Calculated properties

When MoAl3 in Fmmm is calculated with PBEsol+DMFT, the largest long-lived d-shell local moment in the paramagnetic state is 0.418 μ_B, the largest unscreened (instantaneous) d-shell local moment is 1.755 μ_B and the quasiparticle mass enhancement is 1.319.
When ScIn2AlN4 in Pmm2 is calculated with MS-PBEl (remark: doubtful), the directionally averaged hole effective mass (harmonic mean) is 0.530 m0.
We ran PBEsol on Mg3Hf2 in R-3m and found that its formation energy from the elements is 0.0 eV/atom.
When iron monosilicide (FeSi) in Pm-3m (ε_biax = +1% in the (111) plane) is calculated with PBEsol, the softest optical mode frequency at q = 0 (negative if unstable) is 302.0 cm⁻¹.
When Li2AlRhO4 in P2/m is calculated with N12, the formation energy from the elements is -1.9 eV/atom.
When wolframite-type nickel molybdate in P2/c ((010) biaxial strain, ε∥ = +2%, ε⊥ = 0) is calculated with HSE06 (remark: not the ground state; without LO-TO splitting), the highest optical phonon frequency at Γ is 874 cm⁻¹. Experiment gives unstrained NiMoO4 (P2/c) a highest zone-centre phonon of 852 cm⁻¹ (polycrystal, 295 K, Raman spectroscopy).
We ran HSE06 on ZrPtGa5 in P4/mmm (remark: doubtful: it includes the strain energy of another functional's geometry) and found that its formation energy from the elements is -0.6 eV/atom.
When ordered AlP0.5As0.5 in P-4m2 is calculated with PBEsol on HSE06 bands+SOC, the in-plane (ab) hole mobility at 300 K is 168.1 cm²/(V s) and the average μh normal to the stress axis at 300 K is 168.1 cm²/(V s).
When Fe4Ga3 in I4/mmm is calculated with LDA, the net magnetic moment μ is 1.3 μB/atom.
We ran PBEsol on tantalum monoxide (TaO) in R-3m (at 8 gigapascals) (remark: without LO-TO splitting) and found that its highest optical phonon frequency at Γ is 367 cm⁻¹.
When Ba2AsI in R-3m is calculated with GLLB-SC (remark: doubtful), the directionally averaged hole effective mass (harmonic mean) is 1.575 m0.
When Ni6Ga4AlIn in I4/mmm is calculated with r²SCAN, the volumetric mass density is 8.587 g/cm³, the average nearest-neighbor distance is 2.491 Å, the lattice parameter a is 4.126 Å, the lattice parameter c is 17.56 Å, the mean separation ⟨d⟩ between aluminum and its 8 closest neighbors is 2.630 Å and the mean separation ⟨d⟩ between indium and its 8 closest neighbors is 2.630 Å.
When Sn4SiGe3 in P3m1 is calculated with PET-OMAD-S (machine-learned potential), the formation energy from the elements is 0.1 eV/atom.
We ran LDA on Li6SbO5I in F-43m and found that its mean atomic volume is 12 Å³/atom.
We ran PBEsol on Sr2YAlAg2Se6 in Cm and found that its mean atomic volume is 24 Å³/atom.
We ran SevenNet-l3i5 (machine-learned potential) on Rb2PdF3Br in Amm2 and found that its mean atomic volume is 24 Å³/atom.
When NbIr2Cu in P4/mmm is calculated with r²SCAN (remark: without LO-TO splitting), the highest optical phonon frequency at Γ is 206 cm⁻¹.
When Cd2Hg2ZnS5 in R3m is calculated with r²SCAN, the effective mass of electrons is 0.09 m0.
We ran BEEF-vdW on Mo3RhAl4 in Cmmm and found that its formation energy from the elements is -0.3 eV/atom.
When Ba4La2AlInO2 in I4/mmm is calculated with HSE06, the calculated energy band gap is 0.0 eV.
We ran r²SCAN on Cd4LaY in F-43m (on the lattice of Mg4LaY) and found that its softest optical mode frequency at q = 0 (negative if unstable) is 51.35 cm⁻¹.
We ran PET-OMat-S (machine-learned potential) on Hf3InN in Pm-3m and found that its Hill shear modulus is 25.30 GPa, its VRH Young's modulus is 71.64 GPa, its stiffness matrix element C11 is 167.0 GPa, its stiffness matrix element C12 is 128.5 GPa, its stiffness matrix element C44 is 30.42 GPa and its isotropic Poisson ratio (VRH) is 0.415.
When YCuGe in P63mc is calculated with PBEsol, the formation energy from the elements is -0.7 eV/atom.
When ordered AlAs0.5Sb0.5 in Pmm2 is calculated with LDA, the mean atomic volume is 25 Å³/atom.
We ran r²SCAN on SrZn2 in Cmmm (remark: doubtful: the cell's symmetry or starting geometry may have kept it from a lower structure) and found that its intrinsic resistivity at 300 K is 18 uOhm cm.
When BeHgCdS3 in Imm2 is calculated with r²SCAN, the mean atomic volume is 21 Å³/atom.
We ran r2SCAN+D3(BJ) on MgMoN2 in P63/mmc and found that its ε(0) is 15.
We ran PBEsol on Ni5AuSn6 in R-3 ((0001) biaxial strain, ε∥ = -2.25%, ε⊥ = 0) (remark: without LO-TO splitting) and found that its highest optical phonon frequency at Γ is 272 cm⁻¹.
When Hf2SnSTe3Se2 in P1 is calculated with rev-vdW-DF2, the calculated energy band gap is 0.0 eV.
When tantalum disilicide (TaSi2) in Cmcm is calculated with LDA, the DOS near EF (about ±0.2 eV) is 0.400 states/eV per atom.
When MgCd3S2TeSe in Cm is calculated with PBEsol, the polycrystalline longitudinal elastic wave velocity vl is 3.866 km/s, the polycrystalline shear wave velocity is 1.793 km/s and the Debye temperature (elastic) is 199.9 K.
When SrMg2As2 in I4/mmm is calculated with PBEsol, the Hill shear modulus is 12.61 GPa, the VRH Young's modulus is 34.62 GPa, the stiffness matrix element C11 is 106.4 GPa, the stiffness matrix element C12 is 13.97 GPa and the stiffness matrix element C13 is 22.59 GPa.